Calculated properties

hybrid DFT (HSE06) gives triclinic NH3OF4 (#1) a theoretical VBM–CBM gap of 5.19 eV.

hybrid DFT (HSE06) gives orthorhombic AgUS3 (#62) a theoretical VBM–CBM gap of 1.54 eV.

DFT-PBEsol gives orthorhombic Sc5MoTcC7 (#38) a theoretical VBM–CBM gap of 0.00 eV.

DFT (r2SCAN) predicts that cubic Na3TeF (#221) has a theoretical VBM–CBM gap of 3.02 eV.

r2SCAN+U predicts that monoclinic BaLaMoTcO6 (#7) has a theoretical VBM–CBM gap of 1.65 eV.

hybrid DFT (HSE06) predicts that SrI2 (P42/mnm) has a theoretical VBM–CBM gap of 4.83 eV.

hybrid DFT (HSE06) predicts that alpha-PbO2-type SnO2 has a theoretical VBM–CBM gap of 3.21 eV. As measured, SnO2 (Pbcn) has a band gap of 3.74 eV (film, optical transmission).

r2SCAN+rVV10 gives orthorhombic Zr2TiS3Cl3 (#59) a theoretical VBM–CBM gap of 0.00 eV.